Simulation summary

CClO2Si (space group C2/m) by SevenNet-0 (machine-learned potential) (remark: without LO-TO splitting) → highest Γ-point phonon frequency 1465 cm-1
AsCdGeP (space group I2_12_12_1) by r2SCAN (remark: without LO-TO splitting) → highest Γ-point phonon frequency 355 cm-1
NiAs-type BiRh by r2SCAN (remark: without LO-TO splitting) → highest Γ-point phonon frequency 197 cm-1
magnesium aluminate spinel, [111] axis strained uniaxially by +2.4% by PBEsol (remark: without LO-TO splitting) → highest Γ-point phonon frequency 730 cm-1; vs experimental value: unstrained MgAl2O4 (cubic spinel, Fd-3m): highest zone-centre phonon 768 cm⁻¹ (single crystal, confocal Raman)
Heusler AlCu2Ti, uniaxial strain ∥ [110]: +3%, transverse dimensions constant by EAM (force field) (remark: without LO-TO splitting) → highest Γ-point phonon frequency 245 cm-1
Al2CoLaMg (space group P4/mmm) by PBEsol (remark: without LO-TO splitting) → highest Γ-point phonon frequency 442 cm-1
CsCl-type potassium hydride (space group Pm-3m) by HSE06 (remark: without LO-TO splitting) → highest Γ-point phonon frequency 395 cm-1
Co4CuLu5 (space group P4/mmm) by PET-OMat-S (machine-learned potential) (remark: without LO-TO splitting) → highest Γ-point phonon frequency 172 cm-1